First-principles data

We ran DFT-PBEsol on InGaBAlP4 in Pm and found that its average volume per atom is 19 Å³/atom.

As measured, CdP2 (Pna21) has a volume of 23.07 Å³/atom (diffraction). When CdP2 (cadmium diphosphide) in I4122 is calculated with PET-OMAD-S (machine-learned potential), the average volume per atom is 22 Å³/atom.

We ran DFT-PBEsol on CsHPo in Amm2 and found that its average volume per atom is 35 Å³/atom.

When Ga4CO4 in I-4 (+0.5% axial strain in the [110] direction) is calculated with GFN1-xTB (tight binding), the average volume per atom is 14 Å³/atom.

When Cd4Zn2Se2Te3S in P1 is calculated with Stillinger-Weber (force field), the average volume per atom is 28 Å³/atom.

When NaY2AgSe4 in P2/m is calculated with r2SCAN0, the average volume per atom is 25 Å³/atom.

We ran DFT-r2SCAN on intermetallic TaRhAu2 in P4/mmm and found that its average volume per atom is 16 Å³/atom.

In the lab, unstrained Ca3SnO (Pm-3m) shows a volume of 22.59 Å³/atom (diffraction). When antiperovskite Ca3SnO ((111) biaxial strain, ε = +1.5%) is calculated with DFT-HSE06, the average volume per atom is 23 Å³/atom.

When unstrained BaBiO3 (R-3) is measured, the volume is 16.58 Å³/atom (diffraction). We ran DFT-PBEsol on rhombohedral BaBiO3 in R-3 (-0.8% uniaxial strain along [0001]) and found that its average volume per atom is 16 Å³/atom.

When W (Im-3m) is measured, the volume is 15.85 Å³/atom (298 K, diffraction). When W (wolfram) in P6/mmm is calculated with AM05, the average volume per atom is 16 Å³/atom.

We ran DFT-PBEsol on CrNi2Ag in P4/mmm (at 2.5 GPa) and found that its average volume per atom is 12 Å³/atom.

We ran DFT-PBEsol on intermetallic NiLi3 in P4/mmm and found that its average volume per atom is 14 Å³/atom.